First-principles data

According to SevenNet-0 (machine-learned potential), rhombohedral BiInO$_3$ [No. 155] has a volume of 15 Å³ per atom. Experiment gives BiInO3 (Pna21) a volume of 13.99 Å³/atom (diffraction).
At the LAK level, orthorhombic Zr [No. 63] shows a density of states within about 0.4 eV of the Fermi level of 0.839 states/eV per atom.
According to DFT-PBE, monoclinic Zr$_2$GeSi$_3$N$_8$ [No. 6] has a density of 4.195 g/cm³, a mean distance to the nearest neighbour of 1.818 Å, a lattice constant a of 7.838 Å, a lattice constant b of 3.126 Å, a lattice constant c of 7.962 Å and a β of the conventional cell of 113.7 °.
According to DFT-HSE06, the neutral V$_{Pt}$ defect (next to 6 S) in a sheet of Pt$_4$SeS$_7$ (periodic cell with 36 atoms) has a calculated widest gap near the Fermi level of 1.485 eV and a calculated gap between filled and empty levels of 0.437 eV.
According to optB88-vdW, trigonal In$_2$AlNSb$_2$(11-20) [No. 156] (thickness t = 6.2 Å) has an ionization potential of 4.7 eV.
According to WC, the (111) surface of Pd [Fm-3m] (13.4 Å film) has a density of states within about 0.2 eV of the Fermi level of 2.176 states/eV per atom.
At the DFT-PBEsol level, tetragonal Sc$_2$AlN$_3$ [No. 139] shows a lattice constant a of 3.099 Å, a lattice constant c of 12.97 Å, a density of 4.237 g/cm³, a mean distance to the nearest neighbour of 2.092 Å and a mean distance from Al to its 6 nearest neighbours of 2.151 Å.
At the HSEsol level, tetragonal GeSe$_2$ [No. 122] shows a calculated smallest direct gap of 2.508 eV. Measurements on GeSe2 (P21/c) find a band gap of 2.5 eV (crystalline).
According to PBE+D3(BJ), the (001) surface of Ruddlesden-Popper Ba2PbO4 [I4/mmm] (13.3 Å film) has an ionization potential of 4.0 eV.
At the DFT-PBE level, the Cd$_{Li}$ defect (site 2 of 5) in trigonal Li$_5$CuCl$_6$ [No. 156] (on 1 of 15 sublattice sites) shows a lattice constant a of 3.948 Å, a lattice constant c of 19.20 Å, a mean distance from the doped site to its 4 nearest neighbours of 2.811 Å and a change in volume per atom of 3.191 %.
According to DFT-r2SCAN, monoclinic PtAu$_2$Ga$_3$ [No. 5] (remark: doubtful: the k-mesh, or the interpolation on it, may be too coarse) has a density of states within about 0.4 eV of the Fermi level of 0.261 states/eV per atom.
According to r²SCAN+rVV10, Cr substituting for Nb in NbWSe4 [P-6m2] (1 in 4) has a density of states within about 0.4 eV of the Fermi level of 0.200 states/eV per atom, a spin polarisation near the Fermi level of -37.96 %, a net spin moment of the cell of 2.657 μB and a largest spin moment on one atom of 2.443 μB.
According to DFT-PBEsol, rhombohedral In$_2$PSb(11-20) [No. 160] (thickness t = 4.4 Å) has a surface energy of 0.4 J/m².
According to PBE0@PBE, HfSSe [Cm] has a calculated band gap of 1.9 eV.
According to DFT-PBE, a sheet of InAlSeTe has a lattice constant a of 4.059 Å, a mean distance to the nearest neighbour of 2.651 Å, a height between the outermost atoms of 5.255 Å and a mean distance from Al to its 4 nearest neighbours of 2.590 Å.
At the DFT-PBEsol level, TaWMo2 [Fm-3m] shows a lattice constant a of 6.333 Å, a density of 14.56 g/cm³, a mean distance to the nearest neighbour of 2.742 Å and a shortest distance between two atoms of 2.742 Å.